DFT (r2SCAN) predicts that Ca₂Al₃Ga₅ (Pm) has a volume of 20.0 Å³/atom. DFT (r2SCAN) gives nickel digermanide (NiGe₂) (C2/m) a volume of 15.0 Å³/atom. DFT (r2SCAN) gives Ru₆HfGe₄ (P6̄m2) a volume of 15.0 Å³/atom. DFT (PBEsol) gives TiMo₅NiPt (Pmm2) a volume of 14.7 Å³/atom. DFT-LDA gives H₈TiN₂F₆ (P3̄m1) (at a pressure of 2 GPa) a volume of 7.1 Å³/atom. As measured, H8TiN2F6 (P-3m1) at ambient pressure has a volume of 8.39 Å³/atom (diffraction). SevenNet-0 (machine-learned potential) gives Co₃Cu₂In (C2/m) a volume of 12.8 Å³/atom. DFT (PBEsol) gives Co₂Ga₃ (P3̄m1) a volume of 13.5 Å³/atom. DFT (PBEsol) predicts that SrLa₂Te₂F₄ (I4/mmm) (-1% uniaxial strain parallel to [001]) has a volume of 20.4 Å³/atom. DFT (PBEsol) predicts that NaHCl₂ (Pnnm) (+1.5% uniaxial strain parallel to [010]) has a volume of 20.9 Å³/atom. r²SCAN-L predicts that IrPtNi₂Al₄ (I4mm) has a volume of 13.1 Å³/atom. rVV10 gives C13H6Cl2N3O2 (P21/c) (-4.5% biaxial strain in the (001) plane) a volume of 11.2 Å³/atom. Experimentally, unstrained C13H6Cl2N3O2 (P21/c) has a volume of 12.42 Å³/atom (293 K, diffraction). MS-B86bl predicts that TaFe₃ (Pm3̄m) has a volume of 12.2 Å³/atom. DFT (PBEsol) predicts that AuCuFe2O4 (P-6m2) (remark: doubtful: it relaxed to a cell whose proportions differ from the given one's by over 8%) has a volume of 10.3 Å³/atom. MACE-MPA-0 (machine-learned potential) predicts that IrAgCu₂ (P2/m) has a volume of 14.2 Å³/atom. LAK gives Ti₄NbGa₃ (I4/mmm) a volume of 16.7 Å³/atom. HSE06+D3(BJ) gives Zr₂Br₅Cl (Amm2) a volume of 28.9 Å³/atom. PET-MAD-S 1.6+D3(BJ) (machine-learned potential) gives C₄H₆N₂O₄ (P1̄) (at a pressure of 2 GPa) a volume of 8.0 Å³/atom. When C4H6N2O4 (P-1) at ambient pressure is measured, the volume is 9.08 Å³/atom (150 K, diffraction). DFT (r2SCAN) predicts that La₂FeAlO₆ (P4/mmm) has a volume of 11.5 Å³/atom. DFT (PBEsol) predicts that Al₂B₄As₃PSb₂ (Cm) (+3% uniaxial strain parallel to [010]) has a volume of 18.0 Å³/atom. r²SCAN+D3(BJ) gives C10H8I2N2Pt (C2/c) (at 0.5 GPa) a volume of 12.3 Å³/atom. In experiments on C10H8I2N2Pt (C2/c) at ambient pressure, the volume is 13.24 Å³/atom (295 K, diffraction). DFT (PBEsol) gives In₆P₄AsSb (P3m1) (at a pressure of 6 GPa) a volume of 25.0 Å³/atom. DFT (PBEsol) predicts that Ag₂Sn₂SiGeSe₈ (C2) has a volume of 28.1 Å³/atom. MS-B86bl predicts that CrRh (Pmma) has a volume of 12.5 Å³/atom. EAM (force field) predicts that Ti₄CoNiAl₅ (Pm) (under biaxial strain of -1% in the (010) plane) (remark: doubtful: it relaxed to a cell whose proportions differ from the given one's by over 8%) has a volume of 16.3 Å³/atom. DFT (PBEsol) predicts that Al₄ZrGeS₁₀ (Amm2) (under biaxial strain of -0.5% in the (100) plane) has a volume of 20.4 Å³/atom. DFT (PBEsol) gives Sr4Ni3P (Pmm2) a volume of 24.8 Å³/atom. rev-vdW-DF2 gives As8Te3 (R-3m) (at 2 GPa) a volume of 23.5 Å³/atom. DFT (PBEsol) gives FeCo2Si (P4/mmm) a volume of 10.7 Å³/atom. DFT (PBEsol) predicts that ZrGaSn2 (I4/mmm) has a volume of 21.0 Å³/atom. PET-OMat-S (machine-learned potential) predicts that Zr₅In₂Ge (I4/mmm) has a volume of 21.4 Å³/atom. hybrid DFT (HSE06) gives PbSn₂Se₃ (Immm) (under biaxial strain of +1.5% in the (001) plane) a volume of 28.5 Å³/atom. DFT (r2SCAN) gives Ca₇In₃O₂ (Cmmm) (at a pressure of 0.5 GPa) a volume of 23.5 Å³/atom.